First-principles data

M06-SX run on monoclinic FrRbK₂Cl₄ (P2/m, #10) finished: volume = 36.1 Å3/atom
PET-OMAD-S (machine-learned potential) run on tetragonal V₂N (P4₂/mnm, #136) finished: volume = 10.3 Å3/atom
SevenNet-l3i5 (machine-learned potential) run on triclinic ZnInGa (P-1, #2) finished: volume = 20.7 Å3/atom
PET-OMAD-S (machine-learned potential) run on tetragonal ordered ScTiSi₀.₂₅Ge₀.₇₅ (I4mm, #107) finished: volume = 17.9 Å3/atom
PET-OMAD-S (machine-learned potential) run on monoclinic TiV₂WSi₂ (Pm, #6) finished: volume = 13.8 Å3/atom
DFT (PBEsol) run on tetragonal ordered AlAs₀.₂₅Sb₀.₇₅ (I-42m, #121) finished: volume = 27.6 Å3/atom
HSE06 hybrid DFT run on Sc2Rh4TlAl (P4/mmm) finished: volume = 15.7 Å3/atom
DFT-LDA run on orthorhombic Ti₃Ge (Cmcm, #63) finished: volume = 15.1 Å3/atom
HSE06+D3 run on ScSb3Se4Te2 (Pm) finished: volume = 28.2 Å3/atom
rVV10 run on hexagonal Ta₃TeI₇ (P6₃mc, #186) finished: volume = 32.8 Å3/atom
DFT (PBEsol) run on ZrCoNiSn (F-43m) finished: volume = 14.9 Å3/atom
PET-OMat-S+D3(BJ) (machine-learned potential) run on orthorhombic Ge₃Si₂C₃ (Fmm2, #42) finished: volume = 13.3 Å3/atom
DFT (PBEsol) run on orthorhombic HfPtZn (Cmcm, #63) finished: volume = 16.7 Å3/atom
HSE06 hybrid DFT run on LaAs2 (P21/c) finished: volume = 25.1 Å3/atom; vs lab value: LaAs2 (Cc): volume = 24.90 Å³/atom (295 K, diffraction)
r2SCAN meta-GGA run on Hf3Ta3ZrV2 (R3) finished: volume = 18.9 Å3/atom
DFT (PBEsol) run on monoclinic Mg₇In₂Ga₂ (C2/m, #12) finished: volume = 21.6 Å3/atom